DFT results

Within PET-OMat-S (machine-learned potential), Ge7Si4C3 [R3m] is found to have a volume per atom of 17.5 Å³ per atom.
Ti2SnS3Se3 [P3m1] (-1% uniaxial strain along [1-100]) was studied in BEEF-vdW, where its volume per atom equals 24.0 Å³ per atom.
Within r²SCAN+D3(BJ), V5Te2 [I4/mmm] is found to have a volume per atom of 17.1 Å³ per atom.
Within r²SCAN+D3(BJ), Si2H8N2 [P2_1/c] is found to have a volume per atom of 10.1 Å³ per atom.
Mg2SnZnO4 [P2/m] (at 4 GPa) was studied in r²SCAN, where its volume per atom equals 11.1 Å³ per atom.
Within GGA-PBEsol, HfZr2Mg3 [I4/mmm] (-1% biaxial strain in the (110) plane) is found to have a volume per atom of 20.9 Å³ per atom.
Within r²SCAN, Y3Sc3In2N8 [P2/m] is found to have a volume per atom of 13.0 Å³ per atom.
Within r²SCAN+SOC, Ti6MoCu [Pmmm] is found to have a volume per atom of 16.1 Å³ per atom.
Within r²SCAN, ordered BaMnRhAs1.5P0.5 [C2] (at 4.5 GPa) is found to have a volume per atom of 19.4 Å³ per atom.
MgS [P6_3mc] was studied in PET-OMat-S (machine-learned potential), where its volume per atom equals 23.1 Å³ per atom. When MgS (Fm-3m) is measured, the volume is 17.61 Å³/atom (diffraction).
Within MACE-MPA-0 (machine-learned potential), K2CdGe [Cmcm] (at 3 GPa) is found to have a volume per atom of 29.7 Å³ per atom.
CrZn3 [I4/mmm] (spins alternating (110) planes) was studied in GGA-PBEsol, where its volume per atom equals 13.5 Å³ per atom.
F [Cmce] (at 6 GPa) was studied in r²SCAN+D3(BJ), where its volume per atom equals 10.5 Å³ per atom.
Within rVV10, C5H5BO4 [P2_1/c] is found to have a volume per atom of 9.5 Å³ per atom. As measured, it has a volume of 9.85 Å³/atom (100 K, diffraction).
Within SevenNet-0 (machine-learned potential), Sc6IrCo5 [Cmmm] (+4.5% uniaxial strain along [001]) is found to have a volume per atom of 15.7 Å³ per atom.
ordered Sc4.5Al1.5N [P-3m1] was studied in MACE-MPA-0 (machine-learned potential), where its volume per atom equals 18.8 Å³ per atom.